Zn8SSe4Te3 (space group No. 156) by PBE -> density 5.133 g/cm³, mean distance to the nearest neighbour 2.506 Å, lattice constant a 4.148 Å, lattice constant c 27.22 Å, mean distance from the Zn site to its 4 nearest neighbours 2.546 Å
hcp Sn by MACE-MPA-0 (machine-learned potential) -> volume 27.5 Å³ per atom [observed: Sn (I41/amd): volume 27.05 Å³/atom (diffraction)]
cerium ruthenium platinum boride Ce2Ru3Pt3B4 (space group No. 191) by PET-OMat-S (machine-learned potential) -> elastic constant C44 107.8 GPa, Poisson's ratio (Hill average) 0.321, longitudinal speed of sound in a polycrystal 5.127 km/s, transverse speed of sound in a polycrystal 2.632 km/s, elastic Debye temperature 365.1 K
2H-TaS2 (space group P63/mmc), at 1.5 GPa by PBE+SOC -> density of states within about 0.2 eV of the Fermi level 0.723 states/eV per atom
WMoS3Te (space group No. 156), under biaxial strain of +1% in the (0001) plane by PBE0@PBE (remark: doubtful: the step to a band edge, which was taken from another method's bands, may not hold here) -> theoretical smallest direct gap 2.301 eV
lanthanum iridium germanide LaIr3Ge2 (space group No. 191) by PET-MAD-S 1.6 (machine-learned potential) -> formation energy -0.72 eV per atom
lanthanum yttrium lutetium oxide La2YLuO6 (space group No. 156), P3m1 chemical order, 30% hetero-pairs by SevenNet-0 (machine-learned potential) -> formation energy -3.48 eV per atom
GeSnO3 (space group No. 38) by PBE -> density 5.720 g/cm³, mean distance to the nearest neighbour 1.985 Å, lattice constant a 4.015 Å, lattice constant b 5.830 Å, lattice constant c 5.936 Å, mean distance from the Sn site to its 4 nearest neighbours 2.040 Å